Simulation summary

| Formula | Space group | Case | Functional | Remark | Bulk elastic modulus [GPa] | measured |
|---|---|---|---|---|---|---|
| Rb$_{2}$PbHfSe$_{4}$ | P2/m, monoclinic | - | r2SCAN | - | 38 | - |
| NaGaW$_{2}$O$_{8}$ | P$\bar{3}$m1, trigonal | - | PET-OMAD-S (machine-learned potential) | - | 52 | - |
| Hf2PdN | Cmcm | - | MACE-MPA-0 (machine-learned potential) | - | 173 | - |
| TeAsBr | P3m1, trigonal | - | PET-OMat-S+D3(BJ) (machine-learned potential) | - | 22 | - |
| Mn3FePd4 | P4/mmm | - | rVV10 | not the ground state | 139 | - |
| Cd2Zn2SeTe3 | P-4m2 | - | Stillinger-Weber (force field) | - | 52 | - |
| scandium antimonide | P6$_{3}$/mmc, hexagonal | from an initial WZ structure | LDA | - | 58 | ScSb (Fm-3m): bulk modulus = 58 GPa (powder, synchrotron X-ray diffraction under pressure) |
| CoMn | P4/mmm, tetragonal | - | HSE06 | doubtful: the cells may be in different spin or electronic states, so their differences needn't come from the stated change | 90 | - |